formula; space group; case; theory; remark; ω_max(Γ) [cm-1]; experimental value
trigonal Ge8PbSn3; P3m1, trigonal; -1.5% biaxial strain in the (11-20) plane; r2SCAN meta-GGA; without LO-TO splitting; 273; -
tetragonal ordered Mg0.25Cd0.5Hg0.25S; I-42m, tetragonal; -; r2SCAN meta-GGA; without LO-TO splitting; 344; -
tetragonal Pt8Sn; I4/mmm, tetragonal; -; PET-OMat-S (machine-learned potential); without LO-TO splitting; 166; -
tetragonal BaCdTe2; I-4m2, tetragonal; -; DFT (PBEsol); without LO-TO splitting; 143; -
monoclinic Cu2STe2; C2/m, monoclinic; -; DFT (PBEsol); without LO-TO splitting; 305; -
rhombohedral ordered BeMgSe1.5Te0.5; R3m, rhombohedral; +1% uniaxial strain along [1-100]; DFT (PBEsol); without LO-TO splitting; 543; -
cubic FeGaIrSc; F-43m, cubic; -; DFT (PBEsol); "doubtful; without LO-TO splitting"; 281; -
tetragonal Cl4Cs2F2Ge; I4/mmm, tetragonal; +3% biaxial strain in the (001) plane; r2SCAN meta-GGA; without LO-TO splitting; 610; -
orthorhombic NiPd4; Immm, orthorhombic; on the lattice of Rh4Ni; DFT (PBEsol); without LO-TO splitting; 261; -
tetragonal AgCuSc2Se4; I-42m, tetragonal; +0.75% uniaxial strain along [001]; r2SCAN meta-GGA; without LO-TO splitting; 274; -
RuAg4; R-3m; on the lattice of RuPt4; DFT (PBEsol); without LO-TO splitting; 249; -
YHBrI; P63mc; -; DFT-LDA; without LO-TO splitting; 1094; -
monoclinic N6Zn; P21/c, monoclinic; -1.5% uniaxial strain along [010]; rVV10; without LO-TO splitting; 2182; -
monoclinic Co3FePt2; P2/m, monoclinic; -; DFT (PBEsol); without LO-TO splitting; 283; -
cubic HfMgPtZn; F-43m, cubic; +0.75% biaxial strain in the (001) plane; r2SCAN meta-GGA; without LO-TO splitting; 275; -
cubic CSiY3; Pm-3m, cubic; -; SevenNet-l3i5 (machine-learned potential); without LO-TO splitting; 402; -
monoclinic AuInSTe; Cc, monoclinic; -; r2SCAN meta-GGA; without LO-TO splitting; 360; -
cubic AuCaSbSr; F-43m, cubic; +1.5% uniaxial strain along [100], other dimensions held; DFT (PBEsol); without LO-TO splitting; 151; -
rhombohedral HfS6SnZr; R3, rhombohedral; at 2 GPa; HSE06+D3(BJ); without LO-TO splitting; 355; -
CuAu2BiIn; P3m1; -; SevenNet-0 (machine-learned potential); without LO-TO splitting; 146; -
hexagonal dinickel germanide (Ni2Ge); P63/mmc, hexagonal; -0.5% biaxial strain in the (11-20) plane; r2SCAN meta-GGA; without LO-TO splitting; 299; -
BaCu2; P6/mmm; -; PET-OMat-S (machine-learned potential); without LO-TO splitting; 157; -
rhombohedral BGa2InP4; R3m, rhombohedral; +0.5% biaxial strain in the (0001) plane; DFT (PBEsol); without LO-TO splitting; 708; -
V3Cr2W7; Immm; +3.6% biaxial strain in the (100) plane, other dimensions held; DFT (PBEsol); without LO-TO splitting; 282; -
Pt2Mo-type MoNi2; Immm; -1.5% biaxial strain in the (001) plane; DFT (PBEsol); without LO-TO splitting; 274; -
beta-gallium(II) sulfide; P63/mmc, hexagonal; -; PET-OMat-S+D3(BJ) (machine-learned potential); without LO-TO splitting; 357; highest zone-centre phonon 359 cm⁻¹ (layered hexagonal, Raman spectroscopy)
tetragonal Sc2Se; I4/mmm, tetragonal; -; HSE06 hybrid DFT; without LO-TO splitting; 320; -
AuCa; Cmcm; -; DFT (PBEsol); without LO-TO splitting; 194; -
orthorhombic AlGa2N2P; Imm2, orthorhombic; -; r2SCAN meta-GGA; without LO-TO splitting; 666; -
trigonal ordered SnSSe0.5Te0.5; P3m1, trigonal; -; r2SCAN+rVV10; without LO-TO splitting; 320; -
tetragonal magnesium tantalate (MgTa2O6); P42/mnm, tetragonal; +1.6% uniaxial strain along [110], other dimensions held; HSE06 hybrid DFT; without LO-TO splitting; 891; -
tetragonal CuNiSi2Zr; I-4m2, tetragonal; +2.4% uniaxial strain along [100], other dimensions held; SevenNet-l3i5 (machine-learned potential); without LO-TO splitting; 480; -